DFT results

With r²SCAN, we obtain for Ba2Ni5Ge4 (C2/m) (+1.6% biaxial strain in the (010) plane) a volume of 19.6 Å³ per atom.
Calculations on MgZn6O7 (C2/m) with r²SCAN (remark: doubtful: it includes the strain energy of another functional's geometry) yield a formation energy of -1.77 eV per atom.
Calculations on Fe<sub>3</sub>C (iron carbide) (#62) (-0.8% biaxial strain in the (001) plane) with PBEsol yield a volume of 9.0 Å³ per atom. In the lab, unstrained Fe3C (Pnma) shows a volume of 9.66 Å³/atom (60 K, diffraction).
Calculations on Cs<sub>2</sub>SiCl<sub>2</sub>F<sub>4</sub> (#139) (+0.5% biaxial strain in the (110) plane) with r²SCAN yield a volume of 22.6 Å³ per atom.
With SCAN, we obtain for AgNbO3 (R3c) (remark: doubtful: it includes the strain energy of another functional's geometry) an energy relative to the Pm-3m structure of -39.34 meV/atom.
Calculations on SnGe<sub>4</sub>Si (#156) with MACE-MPA-0 (machine-learned potential) yield a formation energy of 0.05 eV per atom.
Calculations on InS (P63/mmc) with LDA yield a shear modulus (Hill average) of 18.12 GPa, a Young's modulus (Hill average) of 46.36 GPa, an elastic constant C11 of 83.33 GPa, an elastic constant C12 of 28.69 GPa and an elastic constant C13 of 16.60 GPa.
Calculations on an ultrathin sheet of MoSe<sub>2</sub> (molybdenum selenide) (-3% biaxial strain in its plane) with PBE (remark: without LO-TO splitting) yield a highest zone-center phonon frequency of 350 cm⁻¹.
Calculations on 2H-AgCoO<sub>2</sub> (+2.25% biaxial strain in the (0001) plane) with r²SCAN (remark: without LO-TO splitting) yield a highest zone-center phonon frequency of 669 cm⁻¹.
With r²SCAN, we obtain for AgCu2Br3 (Cmcm) (remark: doubtful) a hole mass (harmonic mean over directions) of 6.742 m_e.
Calculations on Hg4SeS3 (P-43m) with LDA yield a bulk modulus of 63 GPa.
Calculations on rock-salt NaF (at 3 GPa) with HSE06 yield a computed band gap of 9.01 eV. Experimentally, NaF (Fm-3m) at ambient pressure has a band gap of 12.0 eV (298 K, approximate value).
Calculations on Pt4Zn3Si3 (P2/m) with PBE yield a formation energy of -0.52 eV per atom.
Calculations on Mo<sub>4</sub>GaSe<sub>4</sub>S<sub>4</sub> (#8) (-2.25% uniaxial strain along [001]) with PBEsol yield a longest distance from Mo to its first shell of neighbours of 2.911 Å and a mean transverse strain of 0.633 %.
Calculations on SnGe<sub>3</sub>O<sub>8</sub> (#12) with PBEsol yield a computed band gap of 0.81 eV.
Calculations on TaNbSi<sub>2</sub> (tantalum niobium silicide) (#166) with PBE yield a formation energy of -0.13 eV per atom.